Computed values

formula & space group & case & experiment & method & remark & result \\
\hline
(100)-oriented Hg$_{4}$CdSe$_{2}$Te$_{3}$ surface & I$\bar{4}$m2 & 9.0 Å film & - & AM05 & - & ionization potential (IP) 5.06 eV \\
D022 vanadium trialuminide & - & - & - & r²SCAN & - & density of states within about 0.4 eV of the Fermi energy 0.247 states/eV per atom \\
Hg$_{3}$BeS$_{4}$ & Amm2 & - & - & GGA-PBEsol & - & atomic volume 22.3 A^3/atom \\
M'-type yttrium tantalate & - & Bi$_{Ta}$, 1 in 4 & YTaO4 (P2/c): optical gap 5.1 eV (at an unstated temperature, from absorption and luminescence, on a powder) & GGA-PBEsol & - & computed width of the largest electronic gap close to E$_{F}$ 2.216 eV; computed highest occupied to lowest unoccupied eigenvalue gap 2.216 eV \\
(11$\bar{2}$0)-oriented NbZrHf$_{2}$N$_{4}$ surface & R$\bar{3}$m & 4.7 Å film & - & MS-B86bl & - & electron work function 3.31 eV \\
Cu$_{2}$LaGeSi & I4mm & Sb$_{Si}$, 1 in 5 & - & GGA-PBEsol & - & density of states within about 0.4 eV of the Fermi energy 0.254 states/eV per atom \\
Rh$_{6}$SrSbAs$_{3}$ & P$\bar{6}$m2 & Sr$_{i}^{×}$, 33-atom cell, from the pure elements & - & HSE06 & doubtful: it includes the strain energy of another functional's geometry & E$_{f}$ 5.89 eV \\
vanadium(III) oxyfluoride & Pnma & N$_{O}$, 1 in 8 & - & PBEsol+DMFT & - & largest long-lived d-shell local moment in the paramagnetic state 1.971 μ_B; max. d-shell μ$_{inst}$ 2.157 μ_B \\
Sr4Ag & I4/m & (001) surface, 6.0 Å film & - & rev-vdW-DF2 & doubtful & density of states within about 0.2 eV of the Fermi energy 1.204 states/eV per atom \\
Cd$_{5}$MgTe$_{6}$ & R3 & Te$_{i}^{×}$, 24-atom cell, from the pure elements & - & GGA-PBEsol & - & E$_{f}$ 1.42 eV \\
GaSF & R3m & free-standing 2D crystal, 3 layers & - & r²SCAN+D3(BJ) & doubtful & electron work function 2.92 eV \\
Cd6SSe5 & Cmmm & (010) surface, 16.8 Å film & - & HSE06 & - & computed minimum direct band gap 1.298 eV \\